## AgCu2Sn (P-6m2, #187)
r2SCAN+D3(BJ)-ATM results
cell volume per atom: 17.5 Å3/atom

## B11 TiCu, +1% biaxial strain parallel to (001)
EAM (force field) results
cell volume per atom: 14.9 Å3/atom
expt.: unstrained TiCu (P4/nmm): volume = 14.22 Å³/atom (diffraction)